Calculated properties

Zn(NH₃)CN₂ in Pna2₁ by r2SCAN+rVV10 => magnetic moment 0.00 μ_B/atom
Ga₂(CN₂)₃ in R3̄c by DFT-r2SCAN => high-frequency dielectric constant 4.21, min. optical phonon freq. (Γ point) 65 1/cm, wavenumber of the highest vibrational mode at the Brillouin zone center with TO–LO splitting 2275 1/cm, frequency of the softest polar mode 200 1/cm, zero-frequency birefringence 1.70
ScTaS₄ in P2/m by DFT-r2SCAN (remark: without LO-TO splitting) => top zone-centre optical mode 363 1/cm
Mg₉Se₈I₂ in R3̄m by DD-RSH-CAM with spin-orbit coupling => computed DD-RSH-CAM minimum direct gap minus fundamental gap 0.93 eV
Na2SO4 in Cmcm by DFT-r2SCAN => high-frequency dielectric constant 2.22, lowest optical phonon frequency 28 1/cm, wavenumber of the highest vibrational mode at the Brillouin zone center with TO–LO splitting 1224 1/cm, vibrational frequency of sodium moving in phase with its own copies 193 1/cm
La₄GeBr₅ in C2/m, wavelength: 633, thickness: 10 by r2SCAN+rVV10 => CIE 1976 a,b chroma 3, fraction of incident solar radiation absorbed by a flat surface 70 %, luminous transmittance in daylight (10 nm film) 69 %, photon-energy span of the hyperbolic band 0.58 eV, difference in %R between polarizations (λ = 633 nm) 4 points
ScCr₂Ga in Fm3̄m by r2SCAN+rVV10 => magnetic moment 0.00 μ_B/atom
scandium(III) selenide (Sc₂Se₃) in R3̄ by DFT-r2SCAN => ε_s 21.7
KGe₃P₃ in Pmc2₁ by r2SCAN+rVV10 (remark: without LO-TO splitting) => top zone-centre optical mode 400 1/cm
InGa₂Se₃ in C2/m by rev-vdW-DF2 => formation energy from the elements -0.53 eV/atom
TlCuBe₂Te₄ in Pc by a learned potential, harmonic, on a structure that the potential relaxed and DFT didn't => minimum optical mode frequency at Γ from a machine-learning force field (MLFF, imaginary modes negative) 37 1/cm, ML-potential frequency of the top Gamma-point phonon excluding the LO shift 492 1/cm, lowest cell-doubling zone-boundary phonon frequency (MLIP, imaginary modes shown as negative) 32 1/cm, largest imaginary phonon frequency from a machine-learning potential (given as negative, 0 if none) 0 1/cm, phonon ω_max (MLIP) 502 1/cm, average phonon frequency from a machine-learning interatomic potential 195 1/cm
Sr3SnSe2S2 in Fmm2 by DFT-HSE06 => computed minimum direct band gap 1.71 eV, computed SOC-corrected band gap 1.57 eV, density 4.36 g cm⁻³, E_compound − E_competing phases 30 meV atom⁻¹
Li2PdSn in F-43m by phonons alone in r2SCAN, at 300 K => electronic mean free path ℓ at room temperature calculated with r²SCAN 11.5 nm
thiogallate-type cadmium aluminum selenide by r2SCAN with independent particles and HSE06's gap, at 589 nm => birefringence at 589 nm (if below the direct band gap) 0.020, real part of the refractive index at 589 nm (provided the direct gap exceeds the photon energy) 2.48
Ba₂HgWO₆ in I4̄2m by a calculation of effective masses (r2SCAN on HSE06's structure, without spin-orbit coupling) => smallest principal effective mass of holes 3.53 m₀, hole effective mass in the heaviest direction 10.57 m₀, energy separation to the next band at the valence band maximum 0.00 eV, minimum interband spacing to the next-higher band over near-edge electron states 0.35 eV, smallest separation ΔE_min to the next band for near-edge hole states 0.00 eV
Hf2C in R-3m by DFT-r2SCAN => density 12.50 g cm⁻³, E_compound − E_competing phases 38 meV atom⁻¹, atomisation energy per atom 7.52 eV/atom, N(E_F) 0.65 per eV per atom
Mg₄Ir₇As₆ in Im3̄m by DFT-r2SCAN => volume 15.7 Å^3/atom [measured: volume = 15.53 Å³/atom (diffraction)]
CsHg₂ in Imma by DFT-r2SCAN => intraband plasma energy at the r2SCAN level 2.72 eV, r2SCAN electron-phonon resistivity at 77 K in the Ziman approximation 20.66 uOhm cm, r2SCAN relative temperature coefficient of the electron-phonon resistivity, d(ln ρ)/dT, at room temperature 0.34 % per K, r2SCAN Drude scattering time τ at room temperature 7.9 fs, resistivity anisotropy ρ_max/ρ_min 1.48, electrical resistivity due to phonon scattering at room temperature along the least resistive direction 71.02 uOhm cm
CoAlO₃ in R3c by DFT-r2SCAN => density 5.24 g cm⁻³, E_compound − E_competing phases 12 meV atom⁻¹, atomisation energy per atom 5.67 eV/atom
LiTiPd₂ in Fm3̄m, wavelength: 633, thickness: 10 by DFT-PBEsol => yellowness (b*) 6, CIE 1976 a,b chroma 9, fraction of incident solar radiation absorbed by a flat surface 42 %, luminous transmittance in daylight (10 nm film) 21 %, photon-energy span of the hyperbolic band 0.00 eV, difference in %R between polarizations (λ = 633 nm) 0 points
LaPd₅ in P6/mmm by DFT-PBEsol => computed band-gap energy 0.00 eV
YTiSbO6 in P312 by a calculation of effective masses (r2SCAN on HSE06's structure, without spin-orbit coupling) => magnitude of the exchange splitting of the valence band edge 0.00 eV
iron dioxide (FeO₂) in Ima2 by DFT-r2SCAN => CBM effective mass 1.74 m₀
ThBiPo in P4/nmm by r2SCAN+rVV10 => density 11.06 g cm⁻³, E_compound − E_competing phases -17 meV atom⁻¹, atomisation energy per atom 4.68 eV/atom, N(E_F) 0.42 per eV per atom
Pb₂HfO₄ in P2₁/c by DFT-r2SCAN => formation energy from the elements -2.29 eV/atom
LiHgS in I4/mmm by DFT-r2SCAN => density 4.39 g cm⁻³, E_compound − E_competing phases 77 meV atom⁻¹
Nb₂MoSnH₂ in P4₂/mmc by DFT-r2SCAN => formation energy from the elements -0.12 eV/atom
CuPtTe₃ in R3m by optB86b-vdW => volume 25.1 Å^3/atom
AcNiSn₃ in Cmmm by DFT-r2SCAN => computed band-gap energy 0.00 eV
Na₃CuOTe in I4mm by DFT-r2SCAN => formation energy from the elements -1.00 eV/atom
indium(III) selenide (In₂Se₃) in Cc by r2SCAN+rVV10, averaged at 300 K => average hole effective mass 0.72 m₀
ordered InTeBr₀.₅Cl₀.₅ in Pm by optB86b-vdW => density 4.82 g cm⁻³